First-principles data

NaInSb (P1) / PET-OMAD-S (machine-learned potential) / mean atomic volume: 30.3 Å3/atom
W3Mo5 (Imm2) / PET-OMAD-S (machine-learned potential) / mean atomic volume: 15.5 Å3/atom
CsRbNa2Cd2O4 (C2), biaxially strained by -2.4% in the (001) plane / PBEsol / mean atomic volume: 18.0 Å3/atom
titanium sesquisulfide (R-3), +3% uniaxial deformation along [11-20] / PET-OMAD-S (machine-learned potential) / mean atomic volume: 17.2 Å3/atom
TiWMn4 (P-3m1) / r2SCAN / mean atomic volume: 12.2 Å3/atom
Nb3W4Mo (I4/mmm), at 5 GPa / SOGGA / mean atomic volume: 15.8 Å3/atom
Ti3Si5C8 (P3m1), biaxially strained by +2% in the (11-20) plane / PBEsol / mean atomic volume: 11.7 Å3/atom
ZnHg2S2Se (Cmc21) / SOGGA11 / mean atomic volume: 27.2 Å3/atom
CaTiH6 (R-3m) / PBEsol (remark: doubtful: it relaxed to a cell whose proportions differ from the given one's by over 8%) / mean atomic volume: 8.6 Å3/atom
In4NSb3 (R3m), at a pressure of 6 GPa / PBEsol / mean atomic volume: 26.6 Å3/atom
Cu3Au-type PdCu3, -2% uniaxial deformation along [111] / HSE06 / mean atomic volume: 12.7 Å3/atom [experiment: unstrained PdCu3 (Pm-3m): volume 12.56 Å³/atom (diffraction)]
Hf2ZrV3N6 (P-62m) / LDA / mean atomic volume: 9.9 Å3/atom
Sc6Zn5Al (Cmmm) / PBEsol / mean atomic volume: 18.2 Å3/atom
In4PAsBiSb (Pm) / PET-MAD-S 1.6 (machine-learned potential) / mean atomic volume: 31.6 Å3/atom
Sc8Ge4N (R-3m), at 5 GPa / PBEsol / mean atomic volume: 18.2 Å3/atom
BaAg2Ge2 (I4/mmm), +1.6% uniaxial deformation along [100] / r2SCAN / mean atomic volume: 23.1 Å3/atom [experiment: unstrained BaAg2Ge2 (I4/mmm): volume 22.42 Å³/atom (diffraction)]
SrPbCu2As2 (P-3m1) / r2SCAN / mean atomic volume: 21.9 Å3/atom
Y5NbZn6 (Immm) / PET-MAD-S 1.6 (machine-learned potential) / mean atomic volume: 21.2 Å3/atom
Cr2TiNbN4 (Cm) / r2SCAN / mean atomic volume: 9.6 Å3/atom
Sc2CuAl3 (P3m1) / PBEsol / mean atomic volume: 17.3 Å3/atom
Ag2CdSnSe2Te2 (Ama2) / PET-OMat-S (machine-learned potential) / mean atomic volume: 32.2 Å3/atom
AlBPSb (Pm), biaxially strained by -3% in the (001) plane / r2SCAN / mean atomic volume: 18.6 Å3/atom
Co6PtNi (C2/m), -1.2% uniaxial deformation along [100] / PET-OMat-S (machine-learned potential) / mean atomic volume: 11.5 Å3/atom
C7H6N4S3 (P-1) / PET-MAD-S 1.6+D3(BJ) (machine-learned potential) / mean atomic volume: 12.1 Å3/atom [experiment: volume 12.04 Å³/atom (100 K, diffraction)]
TiP2O6F2 (P-3m1) / rev-vdW-DF2 / mean atomic volume: 12.8 Å3/atom
C4H6I2N2Zn (Cmcm) / r²SCAN+D3(BJ) / mean atomic volume: 16.9 Å3/atom [experiment: volume 17.37 Å³/atom (220 K, diffraction)]
CoNi3Cu4 (Cmm2) / HSE06 (remark: doubtful: the cell isn't fully relaxed) / mean atomic volume: 11.9 Å3/atom
C30H15IN9 (P1), at a pressure of 1 GPa / vdW-DF2 (remark: doubtful: the cell isn't fully relaxed) / mean atomic volume: 11.6 Å3/atom [experiment: C30H15IN9 (P1) at ambient pressure: volume 12.48 Å³/atom (293 K, diffraction)]
AgAlSiTe2Se2 (P1) / r2SCAN / mean atomic volume: 28.5 Å3/atom
Cu8Ge (I4/mmm), biaxially strained by -1% in the (001) plane / PBEsol / mean atomic volume: 11.8 Å3/atom
Ta4Mo (I4/m) / PET-OMat-S (machine-learned potential) / mean atomic volume: 17.7 Å3/atom
Nd2InGa (P4/mmm) / PBEsol / mean atomic volume: 25.6 Å3/atom